Computed values

formula  symmetry  system  functional  remark  result  experiment
W2CuCdO8  P2  -  PBE  -  mean distance from the Cu site to its 4 nearest neighbours 2.060 Å  -
NiCo3Si8  R-3m  -2% uniaxial strain along [1-100]  PBE  -  lattice constant a 3.745 Å; lattice constant c 37.44 Å; density 4.972 g/cm³; mean distance to the nearest neighbour 2.297 Å; shortest distance from Co to its first shell of neighbours 2.282 Å; longest distance from Co to its first shell of neighbours 2.339 Å  -
HGaO2  P213  -  r2SCAN  -  energy relative to the Pmn21 structure 102.0 meV/atom  -
Sn2Zr3Ca3C2  P-4m2  +1% biaxial strain in the (100) plane  PBEsol  -  density of states within about 0.2 eV of the Fermi level 0.518 states/eV per atom; energy relative to the unstrained cell 2.555 meV/atom; mean in-plane stress, positive in tension 2.012 GPa  -
body-centered cubic Ti  -  -  r2SCAN  -  volume 17.9 Å³/atom  volume 17.68 Å³/atom (298 K, diffraction)
wurtzite ZnTe  P63mc  -  HSEsol  -  computed band gap 1.86 eV  ZnTe (P63mc): band gap 2.3 eV (nanostructure, micro-photoluminescence of single nanowires at room temperature)
ordered Ge0.125Si0.875  Pmm2  at 1 GPa  PET-OMat-S (machine-learned potential)  -  lowest optical phonon at the zone centre (negative if imaginary) 111.5 cm⁻¹  -
RuSb4  P21/c  -  PET-MAD-S 1.6 (machine-learned potential)  -  volume 25.3 Å³/atom  -
SbAlP2  Cm  -  r²SCAN+rVV10  -  mean electron effective mass 0.23 m_e  -
SnFeBa2O6  P4/mmm  -2.25% uniaxial strain along [001], other dimensions held  PBEsol  -  largest spin moment on one atom 2.855 μB; energy relative to the unstrained cell 6.437 meV/atom; uniaxial stress, positive in tension -6.957 GPa  -
Cd2MnO4  Fmmm  at 2.5 GPa  LDA  -  volume 10.8 Å³/atom  -
Al3YLa2O9  P-3m1  +1.6% uniaxial strain along [11-20], other dimensions held  PBE0@PBE  -  computed smallest direct gap 5.883 eV  -
Ni2Pt3Mn3  P4mm  -  PBE  not the ground state; doubtful: it includes the strain energy of another functional's geometry  formation energy -0.13 eV/atom  -
AlB3N4  R3m  -  GFN1-xTB (tight binding)  doubtful  hole mass (harmonic mean over directions) 2.231 m_e  -
Na3SbS4  I-43m  +1% uniaxial strain along [111]  GW (G0W0@PBE)  -  computed smallest direct gap 3.396 eV  -
ordered In0.6Al0.4P  I-4m2  +2% biaxial strain in the (001) plane  PBEsol  -  mean electron effective mass 0.14 m_e  -
MgAg6Cl8  Fm-3m  -  GFN1-xTB (tight binding)  -  computed band gap 1.98 eV  -
rock-salt VC  Fm-3m  +1.6% biaxial strain in the (001) plane, other dimensions held  GFN1-xTB (tight binding)  -  lowest optical phonon at the zone centre (negative if imaginary) 388.9 cm⁻¹  -
MgCa3F8  Cmmm  -  PBEsol  -  volume 12.5 Å³/atom  -
PdCo2Fe  P4mm  +2.4% biaxial strain in the (110) plane  PBEsol  -  density of states within about 0.2 eV of the Fermi level 0.865 states/eV per atom; mean Fermi velocity 3.391 10⁵ m/s; spin polarisation near the Fermi level -61.02 %; largest spin moment on one atom 2.850 μB  -
HfMnO3  R3c  -  SevenNet-l3i5 (machine-learned potential)  without LO-TO splitting  highest zone-center phonon frequency 722 cm-1  -
cubic perovskite MgCsF3  -  on the lattice of RbMgF3  r2SCAN  doubtful  hole mass (harmonic mean over directions) 1.119 m_e  -
AuPt  P-6m2  +1% uniaxial strain along [0001], other dimensions held  r2SCAN  -  computed band gap 0.00 eV  unstrained Au0.5Pt0.5 (alloy): band gap 0 eV (metallic, no gap)
NbAlMn2S6  R3  on the lattice of Cd2AlNbS6  PBEsol  -  largest spin moment on one atom 4.232 μB  -
ordered Ta0.5Nb0.5Co3  P4/mmm  -1.6% biaxial strain in the (001) plane  MACE-MPA-0 (machine-learned potential)  -  volume 12.0 Å³/atom  -
In2Ga2As3Sb  Cm  -3% biaxial strain in the (001) plane  PBEsol  -  lattice constant a 13.56 Å; lattice constant b 4.095 Å; lattice constant c 7.538 Å; density 5.741 g/cm³; mean distance to the nearest neighbour 2.500 Å; shortest distance from In to its first shell of neighbours 2.596 Å  -
WHfO5  Pm  +3% biaxial strain in the (100) plane  CHGNet 0.3.0 (machine-learned potential)  -  energy relative to the unstrained cell 20.60 meV/atom; mean in-plane stress, positive in tension 7.111 GPa  -
Ta4BC  P4/nbm  -  PET-OMAD-S (machine-learned potential)  -  transverse speed of sound in a polycrystal 3.034 km/s; elastic Debye temperature 427.0 K  -
zinc-blende InP  F-43m  -1% biaxial strain in the (001) plane  LDA  -  energy relative to the unstrained cell 1.466 meV/atom; mean in-plane stress, positive in tension -0.950 GPa  -
SnHfS2Se2  -  2D sheet, -2% uniaxial strain in its plane, at right angles to a shortest lattice vector  PBEsol  -  energy relative to the unstrained cell 2.854 meV/atom; uniaxial stress, positive in tension -0.856 N/m  -
PtZrS4  P2/m  +4.5% shear strain between [010] and [001]  HSE06@PBE  doubtful: the step to a band edge, which was taken from another method's bands, may not hold here  computed band gap 1.11 eV  -
TiOF2  P4/mmm  at 4.5 GPa  GW (G0W0@LDA)  -  computed smallest direct gap 4.287 eV  -